PbSn2S2Se [Cmc21] was studied in PET-MAD-S 1.6 (machine-learned potential), where its E_form equals -0.53 eV per atom. Cu2MoBr6 [#148] was studied in r2SCAN+D3(BJ), where its E_form equals -0.71 eV per atom. Within vdW-DF3-opt2, Mg4Zr2Ag3AuGa4 [Pm] (remark: doubtful: it includes the strain energy of another functional's geometry) is found to have an E_form of -0.31 eV per atom. Within TM, RuAl5 [#140] (remark: doubtful: it includes the strain energy of another functional's geometry) is found to have an E_form of -0.26 eV per atom. Within PBEsol, L12 TiAl3 is found to have an E_form of -0.38 eV per atom. Measurements on TiAl3 (I4/mmm) find a formation enthalpy of -148 kJ/mol (at 298 K, by direct reaction calorimetry). Within HSE06, NbSe4 [P4/mcc] (remark: doubtful: it includes the strain energy of another functional's geometry) is found to have an E_form of -0.59 eV per atom. Within PBEsol+D3, ordered Cd0.8Zn0.2S [#82] is found to have an E_form of -0.74 eV per atom. Within PET-OMAD-S (machine-learned potential), Li2CdSiTe2Se2 [#5] is found to have an E_form of -0.64 eV per atom. Y3CoTe [#11] was studied in vdW-DF-cx (remark: doubtful: it includes the strain energy of another functional's geometry), where its E_form equals -0.69 eV per atom. Cd3S2Se [#43] was studied in HSE06 (remark: doubtful: it includes the strain energy of another functional's geometry), where its E_form equals -0.78 eV per atom. Within SG4, an atomically thin sheet of HfNb2Se6 [#12] (thickness 1 layer) (remark: doubtful: it includes the strain energy of another functional's geometry) is found to have an E_form of -0.97 eV per atom. Within HSE06, CeNi9Si2 [I41/amd] is found to have an E_form of -0.41 eV per atom. Within r2SCAN+D3(BJ)-ATM, Sr3Au2Sn2 [C2/m] is found to have an E_form of -0.79 eV per atom. Within SOGGA, Sc2Ru6B [#225] is found to have an E_form of -0.19 eV per atom. NbCo2Cu [#225] was studied in HSE06 (remark: doubtful: it includes the strain energy of another functional's geometry), where its E_form equals 0.25 eV per atom. Within OFR2, Ti6Ir5 [Cmmm] (remark: doubtful: it includes the strain energy of another functional's geometry) is found to have an E_form of -0.80 eV per atom. Within optB88-vdW, AgAu3Sn [#15] (remark: doubtful: it includes the strain energy of another functional's geometry) is found to have an E_form of -0.01 eV per atom. In2AlAs2Sb [#8] was studied in PBEsol, where its E_form equals -0.19 eV per atom. CsGaSe2 [#15] was studied in PET-MAD-S 1.6 (machine-learned potential), where its E_form equals -1.17 eV per atom. Within BLYP, wurtzite CdO (remark: doubtful: it includes the strain energy of another functional's geometry) is found to have an E_form of -1.08 eV per atom. Measurements on CdO (Fm-3m) find a formation enthalpy of -1.339 eV/atom (298 K, Kubaschewski thermochemical tables). AgCd2AlSe4 [I-42m] was studied in PET-MAD-S 1.6 (machine-learned potential), where its E_form equals -0.76 eV per atom. MgSc2MnO6 [#148] was studied in HSE06, where its E_form equals -2.87 eV per atom. Within LDA, an atomically thin sheet of PbZnTe2 [#160] (thickness 1 layer) (remark: doubtful: it includes the strain energy of another functional's geometry) is found to have an E_form of -0.11 eV per atom. Within LDA, an atomically thin sheet of ordered AgBr0.5Cl1.5 [#6] (thickness 1 layer) (remark: doubtful: it includes the strain energy of another functional's geometry) is found to have an E_form of -0.43 eV per atom. Within BEEF-vdW, Sc2InAlC [#123] is found to have an E_form of -0.47 eV per atom. K2NaGaI4 [#10] was studied in SCAN+rVV10, where its E_form equals -1.43 eV per atom. Within PBEsol, La2Cu2Ga [#127] is found to have an E_form of -0.28 eV per atom. Within HSE06, YScO3 [Pmn21] is found to have an E_form of -3.56 eV per atom. Ru4Co4Ni3Rh [#42] was studied in PBEsol, where its E_form equals 0.12 eV per atom. Within HSE06, KAu3Sn3 [Pmmn] (remark: doubtful: it includes the strain energy of another functional's geometry) is found to have an E_form of -0.25 eV per atom. Nb3VS10 [Pm] was studied in rVV10, where its E_form equals -0.78 eV per atom. Hf3N4 [#62] was studied in HSE06, where its E_form equals -1.73 eV per atom.